trigonal Ru<sub>4</sub>Pt (space group P-3m1, trigonal), (0001) plane strained biaxially by -2% by r²SCAN → density of states within about 0.2 eV of the Fermi level 0.842 states/eV per atom, energy relative to the unstrained cell 23.11 meV/atom, mean in-plane stress, positive in tension -14.16 GPa
rhombohedral Al<sub>2</sub>PSb (space group R3m, rhombohedral), (0001) plane strained biaxially by +1% by AM05 → theoretical band gap 0.37 eV
hexagonal Hf<sub>9</sub>Nb (space group P-6m2, hexagonal), at 10 gigapascals by revTPSS → theoretical band gap 0.00 eV
tetragonal GeBiSbSe<sub>4</sub> (space group I-4m2, tetragonal), at 4.5 gigapascals by PBEsol → lattice constant a 5.593 Å, lattice constant c 10.98 Å, density 6.951 g/cm³, mean distance to the nearest neighbour 2.733 Å, shortest distance from Se to its first shell of neighbours 2.645 Å, longest distance from Se to its first shell of neighbours 2.847 Å
GaAlSb2 (space group Cm), +6.75% shear strain between [100] and [010] by PBE → hole mass (harmonic mean over directions) 0.066 m_e, energy relative to the unstrained cell 10.13 meV/atom, shear stress 1.597 GPa
monoclinic cesium strontium chloride (CsSrCl<sub>3</sub>) (space group Cm, monoclinic), uniaxial [100] strain of +1.5% by PBEsol (remark: doubtful) → shortest distance from Cs to its first shell of neighbours 3.643 Å, longest distance from Cs to its first shell of neighbours 4.373 Å
rhombohedral Li<sub>2</sub>HfWO<sub>6</sub> (space group R3, rhombohedral) by PBE → theoretical band gap 3.07 eV
hexagonal gadolinium oxide (space group P-3m1, trigonal), uniaxial [0001] strain of +2.4% by SevenNet-0+D3(BJ) (machine-learned potential) → energy relative to the unstrained cell 2.878 meV/atom, uniaxial stress, positive in tension 2.796 GPa
rhombohedral CdZnSe<sub>2</sub> (space group R3m, rhombohedral), (0001) plane strained biaxially by +1% by RPBE → theoretical smallest direct gap 0.666 eV [measured: unstrained CdZnSe2 (alloy, F-43m): band gap = 2.1 eV (experimental value quoted from Adachi's 2009 compilation)]
In2AsF (space group P4/nmm) by LDA → theoretical band gap 0.00 eV
tetragonal NdAlSi (space group I4<sub>1</sub>md, tetragonal), (001) plane strained biaxially by +1.5% by PBE → magnetic moment 1.14 μB/atom [measured: unstrained NdAlSi (noncentrosymmetric tetragonal I4_1md, I41md): saturation moment per atom = 0.9667 μB (single crystal, in a saturating field, 2 K, magnetometry)]
FeSe (space group P4/nmm), -1.5% uniaxial strain along [110] by r²SCAN (remark: doubtful) → theoretical band gap 0.00 eV
tetragonal Ba<sub>2</sub>PbTiO<sub>6</sub> (space group P4mm, tetragonal) by r²SCAN → bulk modulus 126 GPa
tetragonal BaMnSb<sub>2</sub> (space group I4/mmm, tetragonal), uniaxial [110] strain of +1.5% by SevenNet-l3i5 (machine-learned potential) → energy relative to the unstrained cell 0.931 meV/atom, uniaxial stress, positive in tension 0.641 GPa
orthorhombic VNbO<sub>4</sub> (space group Cmmm, orthorhombic), uniaxial [100] strain of -3% by PBEsol → longest distance from O to its first shell of neighbours 2.011 Å, mean transverse strain 0.776 %
CaHg2P2 (space group I4/mmm), on the lattice of CaHg2As2 by LDA (remark: doubtful: it relaxed to a cell whose proportions differ from the given one's by over 8%) → density of states within about 0.2 eV of the Fermi level 0.472 states/eV per atom